Computed values

Task: estimate the PBEsol, harmonic result for Cd (P-3m1).
Answer: lowest zone-centre optic phonon wavenumber calculated with PBEsol (negative when imaginary) 21 1/cm, GGA-PBEsol frequency of the top Gamma-point phonon excluding the LO shift 94 1/cm, PBEsol-calculated frequency of the lowest-lying cell-doubling phonon (negative for an unstable mode) 7 1/cm, PBEsol minimum phonon frequency ω_min (negative if imaginary, otherwise set to 0) 0 1/cm, ω_max (PBEsol phonons) 149 1/cm and ⟨ωph⟩ from PBEsol 78 1/cm

Q: What does PBEsol, harmonic give for Tl3InCl6 (No. 148)?
A: The lowest zone-centre optic phonon wavenumber calculated with PBEsol (negative when imaginary) is 34 1/cm, the GGA-PBEsol frequency of the top Gamma-point phonon excluding the LO shift is 265 1/cm, the PBEsol-calculated frequency of the lowest-lying cell-doubling phonon (negative for an unstable mode) is 6 1/cm, the PBEsol minimum phonon frequency ω_min (negative if imaginary, otherwise set to 0) is 0 1/cm, the ω_max (PBEsol phonons) is 273 1/cm and the ⟨ωph⟩ from PBEsol is 104 1/cm.

Q: What does PBEsol, harmonic give for LuO(OH) (No. 29)?
A: The lowest zone-centre optic phonon wavenumber calculated with PBEsol (negative when imaginary) is 91 1/cm, the GGA-PBEsol frequency of the top Gamma-point phonon excluding the LO shift is 3500 1/cm, the PBEsol-calculated frequency of the lowest-lying cell-doubling phonon (negative for an unstable mode) is 41 1/cm, the PBEsol minimum phonon frequency ω_min (negative if imaginary, otherwise set to 0) is 0 1/cm, the ω_max (PBEsol phonons) is 3507 1/cm and the ⟨ωph⟩ from PBEsol is 632 1/cm.

Q: What does PBEsol, harmonic give for Ca(ClO4)2 (I-4)?
A: The lowest zone-centre optic phonon wavenumber calculated with PBEsol (negative when imaginary) is 111 1/cm, the GGA-PBEsol frequency of the top Gamma-point phonon excluding the LO shift is 1126 1/cm, the PBEsol-calculated frequency of the lowest-lying cell-doubling phonon (negative for an unstable mode) is 41 1/cm, the PBEsol minimum phonon frequency ω_min (negative if imaginary, otherwise set to 0) is 0 1/cm, the ω_max (PBEsol phonons) is 1184 1/cm and the ⟨ωph⟩ from PBEsol is 481 1/cm.

Task: estimate the PBEsol, harmonic result for BaSrHf2O6 (Imm2).
Answer: lowest zone-centre optic phonon wavenumber calculated with PBEsol (negative when imaginary) 14 1/cm, GGA-PBEsol frequency of the top Gamma-point phonon excluding the LO shift 804 1/cm, PBEsol-calculated frequency of the lowest-lying cell-doubling phonon (negative for an unstable mode) -29 1/cm, PBEsol minimum phonon frequency ω_min (negative if imaginary, otherwise set to 0) -29 1/cm and ω_max (PBEsol phonons) 805 1/cm

Task: estimate the PBEsol, harmonic result for Lu2ZrO4(SeO4) (No. 82).
Answer: lowest zone-centre optic phonon wavenumber calculated with PBEsol (negative when imaginary) 117 1/cm, GGA-PBEsol frequency of the top Gamma-point phonon excluding the LO shift 771 1/cm, PBEsol-calculated frequency of the lowest-lying cell-doubling phonon (negative for an unstable mode) 63 1/cm, PBEsol minimum phonon frequency ω_min (negative if imaginary, otherwise set to 0) 0 1/cm, ω_max (PBEsol phonons) 815 1/cm and ⟨ωph⟩ from PBEsol 361 1/cm

Q: What does PBEsol, harmonic give for RbNa2ScF6 (No. 161)?
A: The lowest zone-centre optic phonon wavenumber calculated with PBEsol (negative when imaginary) is 32 1/cm, the GGA-PBEsol frequency of the top Gamma-point phonon excluding the LO shift is 564 1/cm, the PBEsol-calculated frequency of the lowest-lying cell-doubling phonon (negative for an unstable mode) is 40 1/cm, the PBEsol minimum phonon frequency ω_min (negative if imaginary, otherwise set to 0) is 0 1/cm, the ω_max (PBEsol phonons) is 564 1/cm and the ⟨ωph⟩ from PBEsol is 217 1/cm.

Task: estimate the PBEsol, harmonic result for ThV2O7 (No. 194).
Answer: lowest zone-centre optic phonon wavenumber calculated with PBEsol (negative when imaginary) 30 1/cm, GGA-PBEsol frequency of the top Gamma-point phonon excluding the LO shift 995 1/cm, PBEsol-calculated frequency of the lowest-lying cell-doubling phonon (negative for an unstable mode) 16 1/cm, PBEsol minimum phonon frequency ω_min (negative if imaginary, otherwise set to 0) 0 1/cm, ω_max (PBEsol phonons) 998 1/cm and ⟨ωph⟩ from PBEsol 360 1/cm

Q: What does PBEsol, harmonic give for CsTlHfF6 (No. 156)?
A: The lowest zone-centre optic phonon wavenumber calculated with PBEsol (negative when imaginary) is 22 1/cm, the GGA-PBEsol frequency of the top Gamma-point phonon excluding the LO shift is 573 1/cm, the PBEsol-calculated frequency of the lowest-lying cell-doubling phonon (negative for an unstable mode) is 9 1/cm and the ω_max (PBEsol phonons) is 575 1/cm.

Task: estimate the PBEsol, harmonic result for CoAl2O4 (Fd-3m).
Answer: lowest zone-centre optic phonon wavenumber calculated with PBEsol (negative when imaginary) 189 1/cm, GGA-PBEsol frequency of the top Gamma-point phonon excluding the LO shift 752 1/cm, PBEsol-calculated frequency of the lowest-lying cell-doubling phonon (negative for an unstable mode) 109 1/cm, PBEsol minimum phonon frequency ω_min (negative if imaginary, otherwise set to 0) 0 1/cm, ω_max (PBEsol phonons) 769 1/cm and ⟨ωph⟩ from PBEsol 436 1/cm
Experiment gives it a highest zone-centre phonon of 755 cm⁻¹ (single crystal, Raman).

Task: estimate the PBEsol, harmonic result for BaPtO3 (No. 194).
Answer: lowest zone-centre optic phonon wavenumber calculated with PBEsol (negative when imaginary) -60 1/cm, GGA-PBEsol frequency of the top Gamma-point phonon excluding the LO shift 600 1/cm, PBEsol-calculated frequency of the lowest-lying cell-doubling phonon (negative for an unstable mode) -54 1/cm, PBEsol minimum phonon frequency ω_min (negative if imaginary, otherwise set to 0) -60 1/cm and ω_max (PBEsol phonons) 600 1/cm

Task: estimate the PBEsol, harmonic result for hexagonal epsilon-NbN.
Answer: lowest zone-centre optic phonon wavenumber calculated with PBEsol (negative when imaginary) 124 1/cm, GGA-PBEsol frequency of the top Gamma-point phonon excluding the LO shift 571 1/cm, PBEsol-calculated frequency of the lowest-lying cell-doubling phonon (negative for an unstable mode) -144 1/cm, PBEsol minimum phonon frequency ω_min (negative if imaginary, otherwise set to 0) -144 1/cm and ω_max (PBEsol phonons) 580 1/cm